How well do first-principles methods describe K2Ni(H2P2O7)2·2H2O (P-1)?

Volume
- calculated, r2SCAN+U: 11.38 Å³/atom
- lab: 11.48 Å³/atom (293 K, diffraction)